DFT results

Compound; Symmetry; Case; experiment; Functional; Remark; Result
NaYO2; P63/mmc; -; -; DFT (r2SCAN); -; "crystallographic density Dx 4.26 g/cm³; decomposition energy ΔEd (compound minus competing phases) 37 meV/atom; cohesive energy (E_coh) 5.74 eV per atom"
ZrHfSr₂O₆; P2₁/m, #11; -; -; DFT (r2SCAN); -; calculated minimum direct band gap 4.52 eV
CaB₈O₆; P-3, #147; temperature: 300; -; Boltzmann equation in PET-MAD, on a structure that the potential relaxed and DFT didn't; -; "MLIP-BTE ⟨κ_lat⟩ at 300 K 5.58 W/(m·K); highest principal lattice thermal conductivity at 300 K from the Peierls–Boltzmann equation with a machine-learned force field 6.52 W/(m·K); smallest principal value of the MLIP-based BTE lattice thermal conductivity tensor at 300 K 5.12 W/(m·K); max-to-min anisotropy ratio of the phonon thermal conductivity at 300 K from BTE calculations with a machine-learned force field 1.27; mean phonon thermal conductivity κph at 300 K for isotopically pure material (Boltzmann transport, machine-learned force field) 5.72 W/(m·K); mean frequency-normalised phonon linewidth at 300 K from MLIP-based Boltzmann transport 2.6 %"
KBeCl3; R3m; -; -; hybrid DFT (HSE06); -; "calculated minimum direct band gap 6.42 eV; crystallographic density Dx 1.75 g/cm³; decomposition energy ΔEd (compound minus competing phases) 46 meV/atom"
AuLaOTe; P4/nmm, #129; -; -; hybrid DFT (HSE06); -; calculated minimum direct band gap 1.63 eV
AgYS₂; P-3m1, #164; -; -; r2SCAN+rVV10; -; atomic volume 21.2 A^3/atom
Ta3N4; Pm-3m; wavelength: 633, thickness: 10; -; PBEsol, for the best-conducting or the mean polarisation; -; energy of the first plasmon for the polarisation of highest conductivity or averaged over polarisations 1.92 eV
ZnGaO₅As; C2/c, #15; -; -; DFT (r2SCAN); -; formation energy -1.65 eV per atom
ZrGe2TeF6; Amm2; -; -; r2SCAN+D4; -; atomic volume 18.7 A^3/atom
KNa(IO3)2; P21/c; -; -; DFT (r2SCAN); -; "crystallographic density Dx 4.03 g/cm³; decomposition energy ΔEd (compound minus competing phases) 23 meV/atom; cohesive energy (E_coh) 3.10 eV per atom"
Li₂Sb; Pmmn, #59; -; -; DFT-PBEsol; -; magnetization M 0.00 μB/atom
(NH4)2NaAlF6; Fm-3m; -; volume 8.07 Å³/atom (295 K, diffraction); DFT (r2SCAN); -; atomic volume 8.1 A^3/atom
Ti₂PbBaO₆; P4mm, #99; temperature: 300, bands: hse06, carriers: holes, doping: 19; -; derived from HSE06 and from r2SCAN's bands fitted to HSE06's (with spin-orbit coupling); -; calculated electronic band gap Eg with SOC included 3.03 eV
stannite Cu2HgGeS4; I-42m; -; -; r2SCAN, averaged at 300 K; -; ⟨mh*⟩ 0.84 m_e
La₂AsH₃; P-3m1, #164; -; -; DFT (r2SCAN); -; formation energy -1.08 eV per atom
KBaScF6; F-43m; -; -; DFT (r2SCAN); -; magnetization M 0.00 μB/atom
YSbTe₄; P4/nmm, #129; wavelength: 850, thickness: 10; -; DFT (r2SCAN); -; "CIELAB chroma C*ab 14; solar absorptivity of a planar surface 33 %; T_vis (daylight, 10 nm thick film) 53 %; photon-energy span of the hyperbolic band 0.92 eV; polarization contrast in reflectance at 850 nm 50 points"
BiMgSrH; R-3m, #166; element: Sr; -; PBEsol, harmonic; -; single-axis r.m.s. vibration amplitude of strontium at 298 K calculated with the PBEsol functional 0.134 Å
CaSr₃Si₂S₈; P1, #1; -; -; DFT (r2SCAN); without LO-TO splitting; maximum zone-center phonon frequency (no LO-TO splitting) 553 cm^-1
Pt₂NiTi; P4/mmm, #123; -; -; DFT (r2SCAN); -; atomic volume 13.9 A^3/atom
Na₄CO₄; I-42m, #121; -; -; hybrid DFT (HSE06); -; formation energy -1.34 eV per atom
β2-ThNa₂F₆; -; -; -; DFT (r2SCAN); -; "crystallographic density Dx 5.54 g/cm³; decomposition energy ΔEd (compound minus competing phases) -34 meV/atom; cohesive energy (E_coh) 5.32 eV per atom"
LuAgTe₂; P3m1, #156; -; -; DFT (r2SCAN); without LO-TO splitting; maximum zone-center phonon frequency (no LO-TO splitting) 160 cm^-1
Mg3Ag; Fm-3m; -; -; r2SCAN, for the best-conducting or the mean polarisation; -; energy of the first plasmon for the polarisation of highest conductivity or averaged over polarisations 11.17 eV
ScMg₄O₄N; I4/m, #87; -; -; r2SCAN with independent particles and HSE06's gap; -; "ion-clamped dielectric constant within the independent-particle approximation (IPA) 3.59; Abbe number (νd) 38.0; polarization anisotropy of the absorption onset 0.80 eV; photovoltaic efficiency limit for an absorber thickness of 500 nm 0.0 %; α(589 nm) 0.00 per μm"
NaCsPO₃F; P2₁/m, #11; -; -; DFT (r2SCAN); -; "crystallographic density Dx 3.49 g/cm³; decomposition energy ΔEd (compound minus competing phases) 22 meV/atom; cohesive energy (E_coh) 4.65 eV per atom"
TlGeI2Cl; Cmc21; -; -; r2SCAN with spin-orbit coupling; -; "valence-band-edge spin splitting calculated with r²SCAN 38 meV; CB-edge spin splitting Δc from r2SCAN 8 meV; Rashba coupling strength αR at the bottom of the conduction band in r2SCAN 0.29 eV Å; single-axis share of the spin texture at the conduction band minimum in r²SCAN 61 %; r2SCAN overall share of conduction-band-edge spins along a single axis 54 %"
CdBa₂; I4/mmm, #139; -; -; DFT (r2SCAN); -; formation energy -0.26 eV per atom
InI; P6₃/mmc, #194; carriers: electrons; -; a calculation of masses (PBEsol's bands fitted to HSE06's, with spin-orbit coupling); -; "me* (HSE06, lightest direction) 0.23 m_e; effective mass m* of electrons along the axis of largest mass from the HSE06 hybrid functional 0.29 m_e; conduction-band DOS effective mass from HSE06 0.54 m_e; assured electron density-of-states effective mass (HSE06) 0.54 m_e; electron complexity factor (HSE06) 2.9; assured HSE06 conduction-band complexity factor 2.9"
Na₂CsAs; Fm-3m, #225; -; -; hybrid DFT (HSE06); -; calculated minimum direct band gap 1.21 eV
Sn₃Zn₃LuRb₂; P3m1, #156; -; -; a learned potential, which relaxed it where DFT didn't; -; "MLIP-optimized volume 29.68 A^3/atom; energy of formation from structural optimisation using only a machine-learning force field -0.265 eV per atom; MLIP E_hull (MLIP-relaxed structure) 82 meV/atom"
Be₄Pd₃Rh; Im-3m, #229; -; -; DFT (r2SCAN); -; magnetization M 0.00 μB/atom